1. Cu₇O₇AsF₅ (Fdd2): HSE06 theoretical minimum vertical gap between the valence and conduction bands 3.03 eV
2. CaY2HfSe6 (Imma): r2SCAN volume 28.3 A^3/atom
3. BaB₂C₂ (103) (I4/mcm): r2SCAN surface energy 1.09 J/m^2
4. Hg₄BiNaSe₃ (P4̄3m), start: r²SCAN: G0W0's levels and their symmetry (from r2SCAN, with HSE06's spin-orbit coupling) G₀W₀ margin of the topological class 0.89 eV, E_inv (G0W0, negative for inverted bands) -1.44 eV
5. Nb₁₈Fe₄O₅₁ (C2/m): r2SCAN theoretical Eg 1.41 eV
6. OsCr₂C (R3̄m), spin polarization neglected: r2SCAN G 193 GPa, Young's modulus of elasticity 483 GPa
7. Y₂Ca₂O₅ (R3̄m): r2SCAN volume 13.9 A^3/atom
8. dipotassium monoxide (P4₂/mnm): r2SCAN volume 25.6 A^3/atom; vs lab value: K2O (Fm-3m): volume = 22.22 Å³/atom (diffraction)
9. VCsN₂ (111) (Fd3̄m): r2SCAN+rVV10 surface energy 1.31 J/m^2
10. CuVSi₂ (I4̄m2): r2SCAN volumetric mass density 5.79 g/cm³, energy above the lowest-energy combination of other phases 158 meV/atom, cohesive energy (E_coh) 4.67 eV per atom, D(EF) 0.29 per eV per atom
11. TiRhS₃ (P2₁/c): r2SCAN+rVV10 volume 16.5 A^3/atom
12. La₂PNSe₄ (Cmme): r2SCAN+rVV10 E_f -1.31 eV per atom